Calculated properties

1. V₂W₂CN₃ (Pmm2, no. 25), -1% biaxial strain in the (001) plane: DFT (PBEsol) V/N 9.2 Å³ per atom
2. MgCd₂CoO₄ (R3m, no. 160): CHGNet 0.3.0 (machine-learned potential) (remark: not the ground state) c44 16.76 GPa, Poisson's ratio (Hill) 0.384, speed of sound (longitudinal, polycrystalline) 4.703 km/s, shear sound speed (polycrystalline) 2.044 km/s, Debye characteristic temperature from elastic data 281.6 K
3. Mg2Nb (Fddd): PET-OMat-S (machine-learned potential) (remark: without LO-TO splitting) highest optical phonon frequency at Γ 291 1/cm
4. CuNi3 (Pm-3m): revPBE (remark: doubtful) DOS within ~0.2 eV of EF 1.173 states/eV per atom, spin polarization P close to the Fermi level -62.87 %
5. rock-salt lead monoselenide: PW91 compression modulus 47 GPa; vs experiment: bulk modulus 48.5 GPa
6. Ti₂TaNb₃N₆ (Cm, no. 8), -2.4% biaxial strain in the (100) plane: DFT (PBE) E(ε) − E(0) 30.17 meV per atom, mean in-plane stress σ∥ (positive = tensile) -20.15 GPa
7. Nb6BiSb (Pm-3), -1.5% biaxial strain in the (001) plane: DFT (PBEsol) (remark: doubtful) DOS within ~0.2 eV of EF 0.441 states/eV per atom
8. Hf2Zr2WC5 (R-3m), -1% biaxial strain in the (0001) plane: DFT (PBEsol) cell parameter a 3.198 Å, c-axis lattice parameter 39.92 Å, density 11.04 g/cc, nearest-neighbor distance averaged over all atoms 2.258 Å, shortest Zr nearest-neighbour distance 2.299 Å, maximum first-shell Zr–neighbour separation r_max 2.315 Å
9. Li2VNbO6 (R-3): r2SCAN meta-GGA (remark: doubtful) average electron effective mass 0.62 m0
10. ordered HgS₀.₅Se₀.₅ (P3m1, no. 156): DFT (PBEsol) (remark: without LO-TO splitting) highest optical phonon frequency at Γ 243 1/cm
11. Ni2Ge (P63/mmc), on the lattice of Ni2Si: DFT (PBE) total magnetic moment per atom 0.00 μ_B/atom
12. ordered Si₀.₅Sn₀.₅ (Fm-3m, no. 225): GFN1-xTB (tight binding) V/N 19.6 Å³ per atom
13. SnPtTe₄, two-dimensional crystal, +2.4% biaxial strain in its plane: HSE03 electron affinity 4.93 eV
14. Hf2ZrVO8 (Cmmm), -3.6% biaxial strain in the (001) plane: r2SCAN meta-GGA V/N 11.3 Å³ per atom
15. Sc2AlGaN4 (P3m1): MACE-MPA-0 (machine-learned potential) formation enthalpy -1.28 eV per atom
16. TiVS₄, two-dimensional crystal: DFT (PBEsol) DOS within ~0.2 eV of EF 0.550 states/eV per atom, spin polarization P close to the Fermi level 8.93 %
17. WMoSe₂Te₂ (P3m1, no. 156), +2.25% biaxial strain in the (0001) plane: HSE06@PBE (remark: doubtful: the step to a band edge, which was taken from another method's bands, may not hold here) theoretical band-gap energy 0.68 eV
18. Sn2SeTe (R-3m): DFT (PBE) V/N 30.7 Å³ per atom
19. CeIrAs (P6₃/mmc, no. 194): DFT (PBEsol) lowest zone-centre optic mode frequency (negative when imaginary) -90.37 1/cm
20. SnReS₄, two-dimensional crystal: r2SCAN meta-GGA nearest-neighbor distance averaged over all atoms 2.431 Å, out-of-plane distance between the outermost atoms 3.126 Å, cell parameter a 3.304 Å, b-axis lattice constant 6.202 Å, Sn-site bond length averaged over the 6 nearest neighbours 2.614 Å
21. Na2Cd3Te4 (P-43m), at 1.5 GPa: revPBE V/N 34.7 Å³ per atom
22. HfNbO₄ (R-3m, no. 166): AM05 DOS within ~0.2 eV of EF 0.996 states/eV per atom
23. LiFeNbO₄ (Imma, no. 74), -1.2% uniaxial strain along [100]: PET-OMat-S (machine-learned potential) V/N 12.0 Å³ per atom
24. K₆CTe (P-6m2, no. 187): DFT (PBEsol) V/N 37.9 Å³ per atom
25. VPd₃ (Pm-3m, no. 221): DFT-LDA total magnetic moment per atom 0.30 μ_B/atom
26. K₂TaNbO₆ (P4mm, no. 99): MACE-MPA-0 (machine-learned potential) V/N 13.4 Å³ per atom
27. VCrSe2 (C2/m), -1.2% uniaxial strain along [010]: DFT (PBE) cell parameter a 6.253 Å, b-axis lattice constant 3.820 Å, c-axis lattice parameter 6.034 Å, density 6.014 g/cc, nearest-neighbor distance averaged over all atoms 2.577 Å, shortest Cr nearest-neighbour distance 2.567 Å
28. 2H delafossite copper aluminum dioxide, +2.4% biaxial strain in the (0001) plane: PET-MAD-S 1.6 (machine-learned potential) E(ε) − E(0) 12.23 meV per atom, mean in-plane stress σ∥ (positive = tensile) 7.851 GPa
29. rock-salt GeSe (Fm-3m): r2SCAN meta-GGA V/N 22.2 Å³ per atom; vs experiment: GeSe (Pnma): volume 22.57 Å³/atom (diffraction)
30. AgCu₃O₂ (R-3m, no. 166): DFT (PBE) average electron effective mass 0.93 m0
31. cubic perovskite rubidium trifluoromanganate, +2% biaxial strain in the (001) plane: AM05 total magnetic moment per atom 0.00 μ_B/atom
32. MgCuP (Pnma, no. 62): DFT (PBE) V/N 15.0 Å³ per atom